Calculated properties

RbPt2Te3 in R-3m by r2SCAN+rVV10 => computed smallest direct gap 0.66 eV
scandium indium nitride (Sc2InN) in No. 194, neutral vacancy on the N sublattice by r2SCAN meta-GGA => vacancy-induced change in total magnetic moment 0.00 μ_B
Zn8Ti7SiN16 in P1 by r2SCANh => volume 11.7 Å^3/atom
Zr8C4O3 in No. 12 by r2SCAN meta-GGA (remark: −3.70 eV and −4.10 eV on other faces) => adsorption energy of CO calculated with the r²SCAN functional -3.867 eV
Ba7Sr8Sn(O2)16 in No. 1 by r2SCAN0 => volume 15.6 Å^3/atom
Hf-Pd compound HfPd in No. 63 by r2SCAN meta-GGA => volume 18.5 Å^3/atom
Ca6Mg2O in Fm-3m by r2SCAN+rVV10 => volume 29.6 Å^3/atom
calcium zirconium titanium nitride (Ca32ZrTi7N32) in No. 1 by r2SCANh => volume 15.8 Å^3/atom
NdGaTe2 in P21/m by r2SCAN+rVV10 => incompressibility 54 GPa
NiPSe3 (nickel phosphorus triselenide) in No. 12 by HSE06 hybrid DFT => computed smallest direct gap 2.42 eV [observed: optical gap 1.2 eV]
graphitic carbon nitride in No. 187, no spin by r2SCAN meta-GGA => computed E_g 1.82 eV
Ba8Sr8PbTi15O48 in No. 44, (010) facet by r2SCAN meta-GGA (remark: perhaps lowered by a distortion) => surface formation energy 1.48 J m-2
GdRh3B in Pm-3m by r2SCAN meta-GGA => degree of elongation of the equilibrium particle shape 1, degree of flatness of the equilibrium particle shape 1, Wulff area fraction of the main facet family 37 %, ⟨γ⟩_Wulff 2.175 J m-2, formation energy ΔE_f for a 5 nm crystallite -0.544 eV per atom, ECS sphericity 0.97
Lu2SiO5 (LSO) in No. 14 by r2SCAN+rVV10 => volume 12.0 Å^3/atom [observed: volume 12.04 Å³/atom (diffraction)]
bismuth copper vanadium oxide (Bi7Cu16VO32) in No. 5 by r2SCAN+U (remark: the magnetic order is undecided) => maximum local magnetic moment 1.03 μ_B, magnetic polarization J 0.11 T, absolute spin polarisation at the Fermi level 95 %, ferromagnetic stabilization energy relative to the lowest competing magnetic order -3 meV per magnetic atom
Mo-Ru compound MoRu2 in No. 63 by r2SCAN meta-GGA => elastic shear modulus 149 GPa, E-modulus 385 GPa
cesium lead antimonide (Cs3PbSb3) in No. 8 by r2SCAN+rVV10 => formation enthalpy -0.51 eV per atom
pyrite-type PtP2 in Pa-3 by r2SCAN+rVV10 => volumetric mass density 9.16 g cm⁻³, decomposition energy (negative if stable) -362 meV/atom, cohesive energy 5.20 eV per atom [observed: density 9.25 g/cm³ (pyrite)]
strontium yttrium copper telluride (SrYCuTe3) in No. 63 by HSE06 hybrid DFT => computed smallest direct gap 1.55 eV, computed band gap with SOC 1.03 eV, volumetric mass density 5.76 g cm⁻³, decomposition energy (negative if stable) -19 meV/atom
orthorhombic lithium indium diselenide by the study of doping limits (r2SCAN+rVV10, against HSE06's band edges) => n-type doping limit below the CBM -0.04 eV, p-type pinning energy relative to the VBM 0.56 eV, higher of the two doping limits, each measured into the gap from its band edge 0.56 eV
yttrium ruthenium oxide (Y5Ru2O12) in No. 12 by r2SCAN meta-GGA => volumetric mass density 5.60 g cm⁻³, decomposition energy (negative if stable) -27 meV/atom, cohesive energy 6.55 eV per atom
HgCd2Se2S in No. 36 by HSE06 with spin-orbit coupling where it matters, averaged at 300 K, over all directions => HSE06 mean hole effective mass m_h* 0.86 m_e
Ca2Bi10O17 in P1 by HSE06 hybrid DFT => computed smallest direct gap 3.51 eV
L12 LaPd3 by r2SCAN meta-GGA => volumetric mass density 10.25 g cm⁻³, decomposition energy (negative if stable) -60 meV/atom, cohesive energy 4.88 eV per atom, N(E_F) 0.23 per eV per atom
niobium gallium germanide (NbGaGe) in No. 43, (010) facet by r2SCAN meta-GGA => surface formation energy 1.83 J m-2
Nd4GeSe3 in No. 139 by r2SCAN meta-GGA => degree of elongation of the equilibrium particle shape 1.05, degree of flatness of the equilibrium particle shape 1, ⟨γ⟩_Wulff 0.63 J m-2, formation energy ΔE_f for a 5 nm crystallite -1.771 eV per atom, ECS sphericity 0.81
tantalum nickel silicide (Ta2NiSi2) in No. 12 by r2SCAN meta-GGA => volume 14.0 Å^3/atom
WSiO5 in No. 9 by r2SCAN meta-GGA => elastic shear modulus 47 GPa, E-modulus 115 GPa
CdPdTeO6 in No. 163 by r2SCAN+rVV10 => net magnetic moment μ 0.00 μB per atom
CaSb2O6 (calcium metaantimonate) in No. 136 by HSE06 hybrid DFT => volume 12.4 Å^3/atom [observed: CaSb2O6 (P-31m): volume 13.27 Å³/atom (294 K, diffraction)]
Ti3AlO in Cmcm by r2SCAN meta-GGA => volume 13.7 Å^3/atom
praseodymium nickel silicide (PrNiSi2) in No. 63, (131) facet, no spin by DFT (PBEsol) => work function φ 3.85 eV